We ran r2SCAN+rVV10 on MnGeS3 (I-42d) and found that its formation energy per atom is -0.67 eV per atom.

When CuMnWO5F (Pna21) is calculated with r2SCAN+U, the formation energy per atom is -1.92 eV per atom.

When K4CaRhNb4O15 (P4/m) is calculated with SCAN (remark: the magnetic order is undecided), the site magnetic moment (max.) is 0.43 Bohr magnetons, the magnetic polarization J is 0.04 T, the absolute spin polarisation at the Fermi level is 100 % and the energy by which FM order is favored over the best competing order is -1 meV per magnetic atom.

We ran r2SCAN+U on Rb2Ni2O5 (C2) and found that its formation energy per atom is -0.88 eV per atom.

We ran a fit to the RPA's screening (on r2SCAN's bands) on MgGeO3 (C2221) and found that its reciprocal screening length is 1.33 Å⁻¹.

When TiCoO3 (R3c) is calculated with r2SCAN+U, the atomic volume is 10.3 Å³ per atom. In the lab, TiCoO3 (R-3) shows a volume of 10.27 Å³/atom (diffraction).

When ZrMgSe3 (Fddd) is calculated with r2SCAN+rVV10, the formation energy per atom is -1.49 eV per atom.

When antiperovskite SnCa3O is calculated with DFT (r2SCAN), the D_calc is 3.79 g cm⁻³, the ΔE vs. competing phases is -60 meV/atom and the E_coh is 4.28 eV per atom.